{"compound": "orthorhombic Ti3Fe3CoAl", "space_group": "Pmm2", "method": "r²SCAN", "cell volume per atom [Å³/atom]": 12}
{"compound": "Mo2TcAl2Si4", "space_group": "I4/mmm", "method": "GGA-PBEsol", "cell volume per atom [Å³/atom]": 14}
{"compound": "KCu2TaSe4", "space_group": "Ama2", "method": "r2SCAN+rVV10", "cell volume per atom [Å³/atom]": 25, "observed": "volume 25.52 Å³/atom (diffraction)"}
{"compound": "FeO", "space_group": "C2/c", "method": "r2SCAN+U", "cell volume per atom [Å³/atom]": 10, "observed": "FeO (R-3m): volume 10.07 Å³/atom (8 K, diffraction)"}
{"compound": "trigonal Na20Sr6P3", "space_group": "P-3", "method": "GGA-PBEsol", "cell volume per atom [Å³/atom]": 38}
{"compound": "LiInSi2O6", "space_group": "C2/c", "method": "r2SCAN+rVV10", "cell volume per atom [Å³/atom]": 11, "observed": "volume 11.19 Å³/atom (diffraction)"}
{"compound": "K2Al2Sb2O7", "space_group": "R-3m", "method": "r²SCAN", "cell volume per atom [Å³/atom]": 18, "observed": "K2Al2Sb2O7 (P-3m1): volume 17.00 Å³/atom (293 K, diffraction)"}
{"compound": "cubic Sn3Sb2Te3", "space_group": "Pm-3m", "method": "r²SCAN", "cell volume per atom [Å³/atom]": 31}
{"compound": "orthorhombic SrNb2Se4", "space_group": "Pmn2_1", "method": "r2SCAN+rVV10", "cell volume per atom [Å³/atom]": 24}
{"compound": "orthorhombic PtSnS", "space_group": "Pca2_1", "method": "r²SCAN", "cell volume per atom [Å³/atom]": 19}
{"compound": "monoclinic Ac2NiPd", "space_group": "C2/m", "method": "r²SCAN", "cell volume per atom [Å³/atom]": 27}
{"compound": "cubic NaLi2Sb", "space_group": "Fm-3m", "method": "HSE06", "cell volume per atom [Å³/atom]": 20}
{"compound": "CrV4CN4", "space_group": "Amm2", "method": "r²SCAN", "cell volume per atom [Å³/atom]": 8}
{"compound": "BaAl2S4", "space_group": "Cccm", "method": "r²SCAN", "cell volume per atom [Å³/atom]": 26}
{"compound": "monoclinic Sn6TaOF15", "space_group": "Cc", "method": "r2SCAN+rVV10", "cell volume per atom [Å³/atom]": 16}
{"compound": "monoclinic NbO2(ClO2)", "space_group": "Cc", "method": "r2SCAN+rVV10", "cell volume per atom [Å³/atom]": 15}
{"compound": "Rb2Sr2Zn2Te7", "space_group": "C2/m", "method": "r2SCAN+rVV10", "cell volume per atom [Å³/atom]": 35}
{"compound": "tetragonal Pb2OF2", "space_group": "P4_2/nmc", "method": "r2SCAN+rVV10", "cell volume per atom [Å³/atom]": 19, "observed": "volume 19.02 Å³/atom (diffraction)"}
{"compound": "orthorhombic Tl2CaF4", "space_group": "Pbca", "method": "r2SCAN+rVV10", "cell volume per atom [Å³/atom]": 19}
{"compound": "RbPaO3", "space_group": "Pm-3m", "method": "r²SCAN", "cell volume per atom [Å³/atom]": 17}
{"compound": "CuP2", "space_group": "P21/c", "method": "r²SCAN", "cell volume per atom [Å³/atom]": 16, "observed": "volume 16.14 Å³/atom (diffraction)"}
{"compound": "monoclinic BaI4", "space_group": "Cm", "method": "r²SCAN", "cell volume per atom [Å³/atom]": 48}
{"compound": "tetragonal KSi2P3", "space_group": "P-4m2", "method": "r²SCAN", "cell volume per atom [Å³/atom]": 21, "observed": "KSi2P3 (C2/c): volume 22.44 Å³/atom (296 K, diffraction)"}
{"compound": "orthorhombic KBi", "space_group": "Cmcm", "method": "r2SCAN+rVV10", "cell volume per atom [Å³/atom]": 41}
{"compound": "CsKMg2F6", "space_group": "Pm-3m", "method": "r²SCAN", "cell volume per atom [Å³/atom]": 14}
{"compound": "TlYSe2", "space_group": "R-3m", "method": "r²SCAN", "cell volume per atom [Å³/atom]": 29}
{"compound": "Bi2MgI2", "space_group": "R-3m", "method": "r2SCAN+rVV10", "cell volume per atom [Å³/atom]": 37}
{"compound": "orthorhombic Fe2Co2BeB4", "space_group": "Immm", "method": "r²SCAN", "cell volume per atom [Å³/atom]": 8}
{"compound": "monoclinic ThTe2I2", "space_group": "C2/m", "method": "vdW-DF3-opt2", "cell volume per atom [Å³/atom]": 39, "observed": "volume 39.44 Å³/atom (diffraction)"}
{"compound": "Na5LiBi2", "space_group": "Pmm2", "method": "r2SCAN+rVV10", "cell volume per atom [Å³/atom]": 27}
{"compound": "tetragonal Y3V2N6", "space_group": "I4/mmm", "method": "GGA-PBEsol", "cell volume per atom [Å³/atom]": 12}
{"compound": "monoclinic YCuTe2", "space_group": "P2/m", "method": "HSE06+D3", "cell volume per atom [Å³/atom]": 26}